DFT results

1. Hf2S2TeSe (space group P3m1, no. 156), (0001)-plane biaxial strain: +2.4%: PBE+D3(BJ) lattice parameter a 3.779 Å, lattice parameter c 48.21 Å, D_calc 6.995 g/cm³, average nearest-neighbor distance 2.630 Å, minimum first-shell coordination distance d_min of Se 2.692 Å, longest center-to-vertex distance in the Se coordination polyhedron 2.696 Å
2. Ni2PF (space group P3m1): revTPSS calculated VBM–CBM gap 0.00 eV
3. TiSiO4 (titanium orthosilicate) (space group P2, no. 3), +1.5% uniaxial deformation along [010]: r2SCAN lattice parameter a 5.751 Å, cell length b 5.336 Å, lattice parameter c 9.136 Å, D_calc 2.487 g/cm³, average nearest-neighbor distance 1.672 Å, minimum first-shell coordination distance d_min of Ti 1.802 Å
4. TaSi5C5Sn (space group P3): PBE cell volume per atom 12.4 Å3/atom
5. AuAgIn6 (space group R-3m, no. 166): PBE cell volume per atom 25.1 Å3/atom
6. In2AlN2As (space group Pm): PET-OMat-S (machine-learned potential) bulk modulus K 85 GPa
7. CdBe4STe4 (space group Imm2, no. 44): PBEsol cell volume per atom 22.4 Å3/atom
8. AuTe2I (space group Pmma, no. 51), (010)-plane biaxial strain: -3%: PBEsol strain energy E_s 11.00 meV/atom, average in-plane stress (tensile positive) -2.034 GPa
9. NaCl-type zinc sulfide: PBEsol D_calc 5.109 g/cm³, average nearest-neighbor distance 2.511 Å, lattice parameter a 5.022 Å, ⟨d_NN⟩ (Zn site, 6-fold coordination) 2.511 Å [observed: ZnS (α, P63mc): density = 3.98 g/cm³ (300 K)]
10. ZnSe (zinc selenide) (space group P3m1, no. 156): PBE hole eff. mass (directional harmonic avg.) 0.230 m0 [observed: ZnSe (phase not stated): hole mass = 0.6 m_e (300 K, zincblende and wurtzite not distinguished)]
11. Pb2ZrHfO6 (space group P4/mmm, no. 123): PBE D_calc 8.932 g/cm³, average nearest-neighbor distance 2.252 Å, lattice parameter a 4.169 Å, lattice parameter c 8.342 Å, ⟨d_NN⟩ (Hf site, 6-fold coordination) 2.080 Å
12. WMoO6 (space group P4cc), -0.8% biaxial strain in the (001) plane: PBEsol out-of-plane strain ε_⊥ for the (001) orientation 0.305 %
13. AlBNP (space group P-6m2, no. 187), [1-100], [11-20] shear strain component = +1.5%: PBE+D3(BJ) (remark: without LO-TO splitting) highest-frequency Γ mode without LO–TO splitting 1025 1/cm
14. YAlO3 (yttrium orthoaluminate) (space group R32, no. 155), ε_biax = +2% in the (0001) plane, all other strains zero: PBEsol calculated VBM–CBM gap 3.85 eV
15. rosiaite-type strontium metaantimonate, (0001)-plane biaxial strain: +3%: HSE06@PBE calculated direct band gap 4.018 eV
16. GaTe (gallium telluride), ultrathin sheet, biaxial strain ε_∥ = -2%: HSE06@PBE E_vac − E_CBM 3.44 eV
17. Co2GaAl2 (space group P3m1, no. 156): MACE-MPA-0 (machine-learned potential) C44 64.84 GPa
18. TiTaSiGe (space group Pmmn), +1.2% biaxial strain in the (100) plane: revPBE electronic density of states near the Fermi level (within about 0.2 eV) 0.453 states/eV per atom
19. HfNb4N5 (space group Immm), at 15 GPa: PBEsol cell volume per atom 10.2 Å3/atom
20. Ag3Cu3Sn2 (space group P-6m2), +2.4% uniaxial strain along [1-100], other dimensions held: PBEsol calculated VBM–CBM gap 0.00 eV
21. HfZrSe2Te2, ultrathin sheet, biaxial strain ε_∥ = +3%: PBE IP 5.08 eV
22. GeSi3 (space group R3m), -1.2% biaxial strain in the (0001) plane: PBE0 calculated direct band gap 2.683 eV
23. TiGeSi (space group Fdd2, no. 43), [100], [001] shear strain component = +1.2%: PW91 electronic density of states near the Fermi level (within about 0.2 eV) 0.346 states/eV per atom
24. W2TiVO8 (space group Pmmm): PBE (remark: doubtful) longest center-to-vertex distance in the Ti coordination polyhedron 2.002 Å
25. Fe3Se4 (triiron tetraselenide) (space group C2/m, no. 12), NM calculation: LDA electronic density of states near the Fermi level (within about 0.4 eV) 0.930 states/eV per atom
26. BaMnSb2 (space group I4/mmm), at 4 GPa: PBE+U calculated VBM–CBM gap 0.00 eV
27. AgIn4 (space group I4/mmm, no. 139): LDA electronic density of states near the Fermi level (within about 0.2 eV) 0.414 states/eV per atom
28. AuCu3-type LaBi3: r2SCAN (remark: doubtful) electronic density of states near the Fermi level (within about 0.2 eV) 0.569 states/eV per atom, mean carrier speed at the Fermi energy 7.606 10⁵ m/s
29. TaNb7N8 (space group Fmm2, no. 42), -2% uniaxial deformation along [001]: PET-MAD-S 1.6 (machine-learned potential) cell volume per atom 10.8 Å3/atom
30. Ge4S2SeTe (space group Pm): rev-vdW-DF2 (remark: doubtful) lattice parameter a 4.477 Å, longest center-to-vertex distance in the Te coordination polyhedron 3.394 Å
31. alpha-cristobalite silica (space group P4_12_12, no. 92), -1.5% uniaxial deformation along [001]: Vashishta (force field) (remark: without LO-TO splitting) highest-frequency Γ mode without LO–TO splitting 596 1/cm [observed: unstrained SiO2 (P41212): highest zone-centre phonon = 1196 cm⁻¹ (powder, infrared spectroscopy)]
32. Zr3TiN2 (space group Pm, no. 6), (010)-plane biaxial strain: -1.2%: PBEsol lattice parameter a 5.215 Å, cell length b 3.234 Å, lattice parameter c 10.36 Å, D_calc 6.646 g/cm³, average nearest-neighbor distance 2.153 Å, minimum first-shell coordination distance d_min of Ti 2.064 Å